First-principles data

## beta-Si3N4 (P63/m), -2% biaxial strain in the (0001) plane
GFN1-xTB (tight binding) results
volume per atom: 11 A^3/atom
measured: unstrained Si3N4 (P63/m): volume 10.39 Å³/atom (150 K, diffraction)

## KBiHf₂O₆ (Pmm2), +1.5% strain applied along the [010] axis
SevenNet-0 (machine-learned potential) results
volume per atom: 15 A^3/atom

## wurtzite indium nitride (P6₃mc), biaxially strained by +2% in the (101̄0) plane
DFT (PBEsol) results
lowest optical phonon frequency at Γ (imaginary shown as negative): 81.95 cm^-1

## potassium tetrafluoromanganate(II) (K₂MnF₄) (I4/mmm)
DFT (PBEsol) results
electron effective mass m*: 0.53 m0

## W3GeSi5 (Cm), -1% biaxial strain in the (010) plane
DFT (PBEsol) results
volume per atom: 13 A^3/atom

## Be₄I₅Br₃ (P1), at 0.5 GPa
r²SCAN+D3(BJ) results
volume per atom: 31 A^3/atom

## Pb₂HfTiO₆ (Pmm2), biaxially strained by +0.8% in the (001) plane
DFT (PBE) results
lowest optical phonon frequency at Γ (imaginary shown as negative): -87.48 cm^-1
ε∞ (isotropic average): 6.337
directionally averaged long-wavelength refractive index: 2.517

## Zr₃WMo₂N₆ (P3m1), at 20 GPa
DFT (r2SCAN) results
density of electronic states g(E) within roughly 0.4 eV on either side of the Fermi level: 0.394 states/eV per atom